Simulation summary

Hf$_{4}$ZrNbN$_{6}$ [#156], ε$_{biax}$ = +3% in the (0001) plane, all other strains zero by r²SCAN → average nearest-neighbour interatomic distance 2.277 Å, d$_{min}$(Nb–first shell) 2.316 Å, largest Nb–ligand distance in the first coordination shell 2.321 Å
14H-SiC, +0.75% (10$\bar{1}$0) biaxial strain by PBE → mean atomic volume 10.6 Å3/atom [experimental value: unstrained SiC (P3m1): volume 10.35 Å³/atom (diffraction)]
TiW$_{2}$NbS$_{8}$ [#156], -1% (0001) biaxial strain by GFN1-xTB (tight binding) → mean atomic volume 16.4 Å3/atom
ScInTe$_{3}$, atomically thin sheet by PBE → lowest optical-branch frequency at the BZ center (negative for an imaginary mode) 19.31 cm-1